DFT results

With PBEsol, we obtain for Li4Mg3Bi [Im-3m] a volume of 20 Å³/atom.
Calculations on GeCSi6 [Pm] with PET-OMat-S (machine-learned potential) yield a volume of 18 Å³/atom.
With SevenNet-l3i5 (machine-learned potential), we obtain for CuAu-ordered In0.5Ga0.5Sb a volume of 33 Å³/atom.
With PBE, we obtain for Ga2NAs [No. 156] a volume of 17 Å³/atom.
With MACE-MPA-0+D3(BJ) (machine-learned potential), we obtain for rock-salt calcium oxide [No. 225] a volume of 14 Å³/atom. Experiment gives it a volume of 13.97 Å³/atom (293 K, diffraction).
Calculations on Pt3Hg [No. 221] with r2SCAN yield a volume of 16 Å³/atom.
With PET-MAD-S 1.6 (machine-learned potential), we obtain for In4AlGa3As4Sb4 [No. 160] a volume of 29 Å³/atom.
Calculations on Al2GaAs3 [No. 36] with PET-OMAD-S (machine-learned potential) yield a volume of 23 Å³/atom.
Calculations on MgHgSeTe [No. 156] with PBEsol yield a volume of 31 Å³/atom.
With PBE+D3(BJ), we obtain for BiTaS2Se2 [No. 8] a volume of 24 Å³/atom.
With MACE-MPA-0 (machine-learned potential), we obtain for LaCo4Ni [No. 65] a volume of 15 Å³/atom.
Calculations on Li8Se3S [Pm-3m] with PBE yield a volume of 17 Å³/atom.
With r2SCAN, we obtain for In3Al3As5P [No. 8] a volume of 25 Å³/atom.
Calculations on ordered Mg0.5Zn0.5Cl2 [No. 12] with PBE+D3(BJ) yield a volume of 22 Å³/atom.
Calculations on RuNiSi2 [P21] with MACE-MPA-0+D3(BJ) (machine-learned potential) yield a volume of 12 Å³/atom.
Calculations on CdGeI4 [No. 6] with MACE-MPA-0+D3(BJ) (machine-learned potential) yield a volume of 35 Å³/atom.